With PBEsol, we obtain for AgNi$_{5}$ (Pmmm, No. 47) (fixed AgCu$_{5}$ cell) (remark: without LO-TO splitting) a top optical phonon of 244 cm⁻¹.
Calculations on B2 AuMg (Pm$\bar{3}$m, No. 221) (+2.25% (001) biaxial strain) with SOGGA (remark: without LO-TO splitting) yield a top optical phonon of 210 cm⁻¹.
Calculations on InAl$_{2}$NAs$_{2}$ (Cm, No. 8) with PBEsol (remark: without LO-TO splitting) yield a top optical phonon of 629 cm⁻¹.
Calculations on HgPbS2 (P-4m2) (at 2 GPa) with HSE06 (remark: without LO-TO splitting) yield a top optical phonon of 270 cm⁻¹.
With PBEsol, we obtain for ordered Mg$_{0.5}$Zn$_{0.25}$Cd$_{0.25}$Te (Pm, No. 6) (-1.2% (001) biaxial strain) (remark: without LO-TO splitting) a top optical phonon of 267 cm⁻¹.
Calculations on SiGe$_{13}$ (I$\bar{4}$m2, No. 119) with r²SCAN (remark: without LO-TO splitting) yield a top optical phonon of 397 cm⁻¹.
Calculations on thortveitite-type indium disilicate (uniaxially strained by +2% along [001], zero transverse strain) with PET-MAD-S 1.6 (machine-learned potential) (remark: without LO-TO splitting) yield a top optical phonon of 1103 cm⁻¹. Experiment gives unstrained In2Si2O7 (C2/m) a highest zone-centre phonon of 1175 cm⁻¹ (infrared spectroscopy).
With r²SCAN, we obtain for ordered Zr$_{0.5}$Ti$_{0.5}$GeO$_{4}$ (C222, No. 21) (remark: without LO-TO splitting) a top optical phonon of 843 cm⁻¹.
Calculations on AgCuAl2Te4 (I-42m) with PBEsol (remark: without LO-TO splitting) yield a top optical phonon of 336 cm⁻¹.
Calculations on RbGaH$_{4}$ (F$\bar{4}$3m, No. 216) (fixed CsGaH$_{4}$ cell) with r²SCAN (remark: without LO-TO splitting) yield a top optical phonon of 1844 cm⁻¹.
Calculations on ordered Sn$_{0.125}$Si$_{0.375}$Ge$_{0.5}$ (P3m1, No. 156) (pressurized to 1 GPa) with CHGNet 0.3.0 (machine-learned potential) (remark: without LO-TO splitting) yield a top optical phonon of 317 cm⁻¹.
Calculations on FeAuF6 (R-3) with HSE06 (remark: without LO-TO splitting) yield a top optical phonon of 586 cm⁻¹.